Computed values

r2SCAN meta-GGA gives RhPt3 (Cmmm) an orbital-resolved DOS at EF for Rh 4d (eV⁻¹ per Rh atom) of 1.91 and an orbital-resolved DOS at EF for Pt 5d (eV⁻¹ per Pt atom) of 1.18. r2SCAN meta-GGA gives Ca2Ir4ZnGa3 (P-4m2) a bandwidth of hyperbolic dispersion of 0.00 eV and an interband ε2 averaged over 800–2500 nm of 39. r2SCAN+rVV10 gives Sr2HgAsP (Cmc21) an effective hole mass parallel to a of 0.18 m_0, a m*h,b of 0.88 m_0 and a hole mass parallel to the c-axis of 1.3 m_0. r2SCAN meta-GGA gives Ca2Mg(BO3)2 (C2/m) a valence-band separation Ev1 − Ev2 of 0.09 eV. r2SCAN meta-GGA predicts that YSc2Cu (Pnma) has an average spin moment per Sc atom including induced moments of 0.63 μB. r2SCAN meta-GGA predicts that UGeS (P4/nmm) has an average Bader volume per U atom of 19.9 Å3, an average Bader volume per Ge atom of 21.1 Å3 and an average Bader volume per S atom of 22.4 Å3. r2SCAN meta-GGA predicts that Rh5Zn (Cmmm) has a real part of the relative permittivity at 633 nm of -25 and an imaginary part of the relative permittivity at 633 nm of 31. r2SCAN+rVV10 predicts that PuHICl (R3m) has a magnitude of the Pu spin magnetic moment with spin-orbit coupling of 4.16 μB. In the lab, SmV2O6(IO3) (Pbcm) shows a volume of 13.73 Å³/atom (100 K, diffraction). r2SCAN meta-GGA gives SmV2O6(IO3) (Pbcm) an average volume per atom of 13.8 Å³ per atom. r2SCAN meta-GGA gives Mg4NiGa (C2/c) an average volume per atom of 18.9 Å³ per atom. r2SCAN meta-GGA gives Cs2Cu3InF12 (C2/m) an average volume per atom of 15.8 Å³ per atom. r2SCAN+SOC gives cubic antiperovskite Na3OBr a r2SCAN+SOC band gap of 2.60 eV.